[vdW-DF2] Ca5(BO3)3F (Cm): formation energy per atom = -3.34 eV atom⁻¹
[HSE06+D3] t-zirconium dioxide: formation energy per atom = -3.62 eV atom⁻¹ [observed: ZrO2 (baddeleyite, P21/c): formation enthalpy = -258.2 kcal/mol]
[vdW-DF-cx] monoclinic InBr3 (indium(III) bromide) (C2/m): formation energy per atom = -0.82 eV atom⁻¹ [observed: formation enthalpy = -97.2 kcal/mol (298 K)]
[rVV10] tetragonal Au2 Zr1 (I4/mmm): formation energy per atom = -0.58 eV atom⁻¹
[r2SCAN] zincblende indium antimonide: formation energy per atom = -0.25 eV atom⁻¹ [observed: formation enthalpy = -30.5 kJ/mol]
[PET-OMATPES (a learned potential that was trained on r²SCAN), at its own relaxed structure and not DFT's] B33 ZrNi (Cmcm): formation energy per atom = -0.46 eV atom⁻¹ [observed: formation enthalpy = -101 kJ/mol (298 K, direct synthesis calorimetry)]
[PBEsol] monoclinic Eu1 K2 Se5 Si1 (P21/c): formation energy per atom = -1.10 eV atom⁻¹
[BLYP] orthorhombic Li2GeO3 (lithium metagermanate) (Cmc21): formation energy per atom = -2.06 eV atom⁻¹
[optB88-vdW] hexagonal In3 Lu5 (P63/mcm): formation energy per atom = -0.33 eV atom⁻¹
[PBE] orthorhombic Cs1 Se3 Y1 Zn1 (Cmcm): formation energy per atom = -1.44 eV atom⁻¹
[OFR2] t-sodium thiophosphate: formation energy per atom = -0.94 eV atom⁻¹
[MACE-MPA-0 (a learned potential that was trained on PBE), at its own relaxed structure and not DFT's] otavite (cadmium carbonate) (R-3c): formation energy per atom = -1.28 eV atom⁻¹ [observed: formation enthalpy = -750.6 kJ/mol, or -1.556 eV/atom]
[HSE06] triclinic NbBr5 (niobium pentabromide) (P-1): formation energy per atom = -0.99 eV atom⁻¹ [observed: NbBr5 (monoclinic): formation enthalpy = -0.96 eV/atom (298 K)]
[rev-vdW-DF2] InBr (Cmcm): formation energy per atom = -0.71 eV atom⁻¹ [observed: formation enthalpy = -175.3 kJ/mol (298.15 K)]
[MACE-MPA-0 (a learned potential that was trained on PBE), at its own relaxed structure and not DFT's] orthorhombic ZrI3 (zirconium triiodide) (Pmmn) (remark: in space group P6_3/mcm): formation energy per atom = -0.97 eV atom⁻¹ [observed: ZrI3 (phase not stated): formation enthalpy = -397.48 kJ/mol (298 K)]
[vdW-DF-cx] monoclinic B6 Ba2 H4 O13 (P21): formation energy per atom = -2.35 eV atom⁻¹
[optB86b-vdW] fluorite-type AuGa2: formation energy per atom = -0.21 eV atom⁻¹
[HSEsol] CeCu2Si2 (I4/mmm): formation energy per atom = -0.70 eV atom⁻¹
[r²SCAN-L] hexagonal Laves phase CaMg2: formation energy per atom = -0.14 eV atom⁻¹ [observed: formation enthalpy = -39.4 kJ/mol (by acid solution calorimetry)]
[optB86b-vdW] Tl3CuNb2Se12 (P21/c): formation energy per atom = -0.45 eV atom⁻¹
[PBE+D3] FeCr2O4 (Fd-3m) (remark: D3 may have made this false): formation energy per atom = -1.73 eV atom⁻¹ [observed: formation enthalpy = -1444.7 kJ/mol (chromite, 298 K)]
[PBE0] chalcopyrite zinc silicon arsenide: formation energy per atom = -0.28 eV atom⁻¹ [observed: formation enthalpy = -92.9 kJ/mol]
[PBE] tetragonal silver indium selenide: formation energy per atom = -0.42 eV atom⁻¹ [observed: formation enthalpy = -241.8 kJ/mol]
[MS2] fcc yttrium dihydride: formation energy per atom = -0.84 eV atom⁻¹ [observed: formation enthalpy = -221.8 kJ/mol (cubic, 298 K)]